DFT results

RPA run on scheelite-type BaMoO4 [I41/a], on the r2SCAN structure finished: bulk modulus = 65 GPa [lab value: bulk modulus 56 GPa (scheelite, high-pressure synchrotron powder X-ray diffraction)]
r²SCAN run on orthorhombic Na2SiO3 [Cmc21, #36] finished: lattice constant a = 10.502 Å, lattice constant b = 6.057 Å, lattice constant c = 4.782 Å [lab value: a = 10.43, b = 6.02, c = 4.81 Å (diffraction, on the paper's own axes)]